Calculated properties

compound  symmetry  case  functional  remark  result  expt.
Ti3CN2  P-3m1  Mo substituting for Ti (next to 6 N), 16.7% Mo  DFT (PBE)  -  density of states within about 0.4 eV of the Fermi level 0.388 states/eV per atom  -
(100)-oriented Al2InAs3 surface  I-4m2  6.1 Å thin film  DFT-LDA  -  surface energy 0.85 J/m2  -
cesium tellurium chloride  Fm-3m  Bi-for-Te substitution (Bi_Te), 1 out of 4  DFT-LDA  -  lattice constant a 10.08 Å; mean distance from the doped site to its 6 nearest neighbours 2.616 Å; change in volume per atom -0.209 %  -
(010)-oriented ordered Sb2Se0.5Te2.5 surface  C2/m  8.5 Å thin film  DFT (PBEsol)  -  electron affinity 4.17 eV  -
(100)-oriented ordered PdGe0.5Si0.5 surface  P21  14.8 Å thin film  PW91  -  density of states within about 0.2 eV of the Fermi level 0.345 states/eV per atom  -
SnSi5C6  P3m1  -  GFN1-xTB (tight binding)  -  shear modulus (Hill average) 124.3 GPa; Young's modulus (Hill average) 309.1 GPa; elastic constant C11 397.1 GPa; elastic constant C12 127.8 GPa  -
AlGaNAs  P3m1  Zn-for-Al substitution (Zn_Al), dopant: Zn, 25%  DFT (PBE)  -  density of states within about 0.4 eV of the Fermi level 0.108 states/eV per atom  -
(001)-oriented germanium-I surface  -  8.6 Å slab, dangling bonds saturated with H  DFT (PBE)  -  electron affinity 3.75 eV  -
ordered Mg0.625Hg0.375  P63/mcm  Zn-for-Hg substitution (Zn_Hg), 1 out of 12  DFT (PBE)  -  lattice constant a 8.339 Å; lattice constant c 5.827 Å; mean distance from the doped site to its 11 nearest neighbours 3.011 Å; change in volume per atom -0.902 %  -
Rh2CeP2  P4/nmm  -  DFT (PBEsol)  -  formation energy -1.19 eV/atom  -
Ca2Au2Pb  P4/mbm  (100) surface, 11.7 Å film  PET-OMAD-S (machine-learned potential)  -  surface energy 0.77 J/m2  -
AlPS2Se2  P-4  neutral P self-interstitial (P_i), 24-atom supercell, elemental reference states  PBEsol+D3  doubtful: it includes the strain energy of another functional's geometry  formation energy 1.08 eV  -
V2MnK2O7  P-421m  neutral vacant K site (Va_K), 24-atom supercell, elemental reference states  DFT (PBEsol)  -  formation energy 2.98 eV  -
(100)-oriented SrSbBr surface  Fdd2  3.7 Å thin film  DFT (PBE)  doubtful: the cells may differ in a second way, such as a distortion that only some of them made, so their differences needn't come from the stated change  calculated band gap 1.51 eV  -
(110)-oriented fct FePt surface  -  9.5 Å thin film  DFT (PBEsol)  -  surface energy 2.54 J/m2  -
lithium bismuthate  R-3c  -  HSE06@PBE  -  calculated band gap 1.49 eV  LiBiO3 (Pccn): optical gap 1.7 eV (diffuse reflectance)
2H-tin disulfide  -  free-standing 2D crystal, 1-layer-thick film  MACE-MPA-0 (machine-learned potential)  doubtful: it includes the strain energy of another functional's geometry  formation energy -0.38 eV/atom  -
ordered Sc0.5Al0.5N  R-3m  Hf-for-Sc substitution (Hf_Sc), +2% (0001) biaxial strain ({111} of the parent cubic lattice), 1 out of 8 replaced  DFT (PBEsol)  doubtful: it includes the strain energy of another functional's geometry  substitution energy -0.18 eV  -
In4PAs3  Pmm2  Te substituting for As (site 1 of 2), 1 in 12  revPBE  doubtful: it includes the strain energy of another functional's geometry  substitution energy 0.40 eV  -
(010)-oriented Al2CuCo surface  Cmmm  14.0 Å thin film  DFT-LDA  -  mean distance to the nearest neighbour 2.384 Å; distance between the film's outermost nuclei 12.71 Å; shortest distance between two atoms 2.316 Å  -
fcc barium  -  -  DFT-LDA  -  density of states within about 0.2 eV of the Fermi level 1.653 states/eV per atom; mean Fermi velocity 3.394 10⁵ m/s  -
(100)-oriented NiCoHfSi2 surface  I-4m2  3.7 Å thin film  DFT (PBE)  -  work function 4.41 eV  -
palladium silicide  P31m  Ag-for-Pd substitution (Ag_Pd) (4-fold site), 1 out of 18  DFT (PBEsol)  doubtful  substitution energy 1.48 eV  -
(11-20)-oriented GeSiCSn surface  R3m  7.5 Å thin film  DFT (PBE)  -  ionization energy 4.49 eV  -
TiZrHfN3  P3m1  O-for-N substitution (O_N) (next to 3 Hf and 3 Zr), 1 out of 12  DFT (PBE)  -  lattice constant a 3.170 Å; lattice constant c 7.714 Å; mean distance from the doped site to its 6 nearest neighbours 2.327 Å; change in volume per atom 0.109 %  -
delta′-Ti2N  I41/amd  (110) surface, 4.4 Å film  DFT (PBEsol)  -  density of states within about 0.2 eV of the Fermi level 1.256 states/eV per atom  -
SnSb2S2Te2  R3m  Se-for-Te substitution (Se_Te) (3-fold site), 1 out of 8  rev-vdW-DF2  -  substitution energy -0.11 eV  -
rock-salt AgBr  Fm-3m  -  DFT-LDA  doubtful: the gap is so narrow that the bands may be crossed or inverted  calculated band gap 0.07 eV  band gap 2.5 eV (powder, UV-vis diffuse reflectance)
ordered InTe0.5S0.5  Pmn21  -  DFT (PBE)  -  hole mass (harmonic mean over directions) 0.691 m_e; shear modulus (Hill average) 11.72 GPa; Young's modulus (Hill average) 27.95 GPa; Poisson's ratio (Hill average) 0.192; longitudinal speed of sound in a polycrystal 2.422 km/s  -
(110)-oriented Al2NiCo surface  P4/mmm  4.1 Å thin film  DFT-LDA  doubtful: it includes the strain energy of another functional's geometry  surface energy 2.44 J/m2  -
(11-20)-oriented CdPbSeTe surface  R3m  6.5 Å thin film  HSE06@PBE  -  calculated smallest direct gap 2.407 eV  -
ReNbSi4  C2/m  -  DFT (PBE)  -  density of states within about 0.4 eV of the Fermi level 0.207 states/eV per atom  -